Calculated properties

| Compound | Space group | Case | lab value | Method | Remark | Highest phonon wavenumber at q = 0 (without LO–TO splitting) [cm^-1] |
|---|---|---|---|---|---|---|
| CoAl2 | Fm-3m | on the lattice of PtAl2 | - | r²SCAN | without LO-TO splitting | 252 |
| SrRu2GeAs | I4mm | +1% biaxial strain in the (001) plane | - | PET-OMat-S (machine-learned potential) | without LO-TO splitting | 262 |
| Ta2ZrSi2C5 | P3m1 | - | - | PET-MAD-S 1.6 (machine-learned potential) | without LO-TO splitting | 813 |
| CaZnAl$_{2}$ | R-3m | - | - | PET-OMAD-S (machine-learned potential) | without LO-TO splitting | 279 |
| In$_{3}$GaTe$_{2}$Se$_{2}$ | R3m | strained +2.25% in shear between [1-100] and [11-20] | - | PET-MAD-S 1.6+D3(BJ) (machine-learned potential) | without LO-TO splitting | 248 |
| Ca$_{3}$AlO | Pm-3m | - | - | LDA | without LO-TO splitting | 304 |
| HgV2O6 | C2/m | - | - | r²SCAN | without LO-TO splitting | 979 |
| spinel MgV$_{2}$O$_{4}$ | Fd-3m | +3% (001) biaxial strain, out-of-plane dimension fixed | - | r²SCAN | not the ground state; doubtful: the result may have an error that comes from the set-up or the analysis; without LO-TO splitting | 636 |
| FeSi-type MnSi | - | - | highest zone-centre phonon 450.9 cm⁻¹ (B20 cubic, single crystal, 40 K, inelastic neutron scattering) | PET-OMat-S (machine-learned potential) | without LO-TO splitting | 460 |
| WRu$_{2}$Cu | Pmmm | - | - | PET-MAD-S 1.6 (machine-learned potential) | without LO-TO splitting | 231 |
| CaOsO$_{4}$ | I4$_{1}$/a | - | - | SevenNet-0 (machine-learned potential) | without LO-TO splitting | 871 |
| Pd$_{3}$Cu$_{2}$Ge | Cmmm | [010] axis strained uniaxially by -3% | - | PET-MAD-S 1.6 (machine-learned potential) | without LO-TO splitting | 215 |
| As2GeO5 | Cmc21 | - | - | PBEsol | without LO-TO splitting | 875 |
| SrLa$_{2}$YRu | P4/mmm | - | - | MACE-MPA-0 (machine-learned potential) | without LO-TO splitting | 142 |
| GaS | R-3m | strained +0.75% in shear between [11-20] and [0001] | GaS (3R rhombohedral R-3m): highest zone-centre phonon 362 cm⁻¹ (film, Raman) | PET-OMat-S+D3(BJ) (machine-learned potential) | without LO-TO splitting | 357 |
| Ce$_{2}$O$_{2}$Te | P-3m1 | - | - | MACE-MPA-0 (machine-learned potential) | without LO-TO splitting | 330 |